Simulation summary

NaBa3SrTa3O12 in #166 | DFT (r2SCAN) | computed energy band gap: 3.52 eV
CsTiTeSe in #9 | DFT (r2SCAN) | computed energy band gap: 0.89 eV
Na2ScO6I(11-20) slab in #148, 11.0 Å thick layer | DFT (LDA) | computed energy band gap: 0.97 eV
KPtO6I(11-20) slab in #149, 10.4 Å thick layer | MS-PBEl | computed energy band gap: 1.13 eV
ZrSe2 in #187, two-dimensional structure, 3-layer stack | HSE06+D3 | computed energy band gap: 0.56 eV [measured: ZrSe2 (P-3m1): band gap 1.1 eV (film, doped, 1 layer, 300 K, ARPES)]
Sr3Au2Ge2, (001)-oriented film, thickness: approx. 14 Å, indexing: ordered cell | rev-vdW-DF2 | computed energy band gap: 0.00 eV
SnHgS2(110) slab in #2, 9.2 Å thick layer | HSEsol | computed energy band gap: 0.00 eV
Ti5Pt in #65 | DFT (r2SCAN) | computed energy band gap: 0.00 eV
Cd2Zn3S4Se(100) slab in #119, 7.9 Å thick layer | DFT (r2SCAN) | computed energy band gap: 2.30 eV
BaAu4As2(100) slab in #12, 8.0 Å thick layer | HISS | computed energy band gap: 0.00 eV
TiIr4Al5 in #123 | hybrid DFT (HSE06) | computed energy band gap: 0.00 eV
SrAgF4 in I4/mcm | DFT (PBEsol) | computed energy band gap: 0.00 eV
KMnSbI6(11-20) slab in #149, 3.8 Å thick layer | hybrid DFT (HSE06) (remark: doubtful: a label or description may not fit the structure that was computed) | computed energy band gap: 2.36 eV
SrMnPdAs2 in I-4m2, (100) surface, 6.2 Å film | hybrid DFT (HSE06) | computed energy band gap: 0.00 eV
rocksalt GaTe(001) slab in #225, 14.5 Å thick layer | hybrid DFT (HSE06) | computed energy band gap: 0.00 eV [measured: bulk GaTe (layered, C2/m): band gap 1.8 eV (0 K)]
TaCo4Al5 in P4/mmm | hybrid DFT (HSE06) | computed energy band gap: 0.00 eV
Zr5FePt2 in #55 | HISS | computed energy band gap: 0.00 eV
Ta3NbPd8 in #71 | r2SCAN+SOC | computed energy band gap: 0.00 eV
UIr2Si2(100) slab in #129, 8.1 Å thick layer | hybrid DFT (HSE06) (remark: not the ground state) | computed energy band gap: 0.00 eV [measured: bulk UIr2Si2 (CaBe2Ge2 type, P4/nmm): band gap 0 eV (a metal, no gap)]
MgRh2Zn3 in #11 | hybrid DFT (HSE06) | computed energy band gap: 0.00 eV
Mg2ZnO3(100) slab in #36, 4.9 Å thick layer | TASK | computed energy band gap: 4.27 eV
YAgAl(11-20) slab in #187, 4.6 Å thick layer | HSE12s | computed energy band gap: 0.00 eV
In2SSeTe in #8, two-dimensional structure, 2-layer stack | rVV10 | computed energy band gap: 0.00 eV
InGa2As2Sb in I-4m2, (100) surface, 4.2 Å film | HSE12 | computed energy band gap: 1.67 eV